Formula, Symmetry, Case, Theory, Volume [Å³ per atom], lab value
ZrI4, No. 13, -2.4% strain applied along the [100] axis, DFT (LDA), 37.9, -
hcp Ti, -, biaxially strained by -0.8% in the (0001) plane, vdW-DF-C09, 16.6, unstrained Ti (P63/mmc): volume = 17.66 Å³/atom (diffraction)
GeSi2O6, C222, -, DFT (PBE), 14.9, -
Sb, Pm-3m, -, r²SCAN+rVV10, 29.1, volume = 31.55 Å³/atom (diffraction)
Mn2AlO3F, No. 62, -, PBE+U, 13.2, -
Sc3CoC4, Immm, -, DFT (PBEsol), 10.8, "volume = 11.11 Å³/atom (293 K, diffraction)"
Al2ZrO5, No. 63, biaxially strained by +1% in the (001) plane, PET-OMat-S (machine-learned potential), 11.6, -
LiScO2, No. 92, -, DFT (LDA), 12.2, -
tetragonal ZrH2, -, -, SevenNet-l3i5 (machine-learned potential), 9.3, volume = 9.09 Å³/atom (diffraction)
ordered Sn0.25Si0.25Ge0.5, No. 186, -, MACE-MPA-0 (machine-learned potential), 25.6, -
ordered In0.5Al0.5N, No. 8, -, PET-OMat-S+D3(BJ) (machine-learned potential), 12.9, -
ordered In0.75Al0.25P, No. 38, -, PET-MAD-S 1.6 (machine-learned potential), 24.3, -
Zr7C3N4, No. 12, biaxially strained by +0.8% in the (001) plane, MACE-MPA-0 (machine-learned potential), 12.7, -
Fe7Co, No. 12, +3% strain applied along the [001] axis, DFT (PBE), 11.6, -
V2MoSe6, No. 136, -, DFT (PBEsol), 20.0, -
orthorhombic PdGe, -, +1% strain applied along the [100] axis, SevenNet-0 (machine-learned potential), 16.6, unstrained PdGe (Pnma): volume = 15.75 Å³/atom (diffraction)
HfZrTa2S8, No. 10, -3% strain applied along the [010] axis, PBE+D3(BJ), 19.4, -
Y3Ni6Si2, No. 229, +2.4% strain applied along the [111] axis, DFT (PBE), 15.6, -
Ta3VC4, P21/m, -2% biaxial strain in the (001) plane, PET-OMAD-S (machine-learned potential), 10.2, -
CdMnTi2O6, R3, -, DFT (PBE), 11.5, -
TaMo3N4, No. 166, pressurized to 12 GPa, DFT (PBE), 10.0, -
MgO, -, -1.5% strain applied along the [110] axis, PBE+D3(BJ), 9.2, "unstrained MgO (Fm-3m): volume = 9.33 Å³/atom (298 K, diffraction)"
Ba2ZrTiO6, No. 38, biaxially strained by -3% in the (001) plane, PET-OMat-S (machine-learned potential), 13.9, -
Hf2TiO6, I4/mmm, at 12 GPa, PET-OMAD-S (machine-learned potential), 9.7, -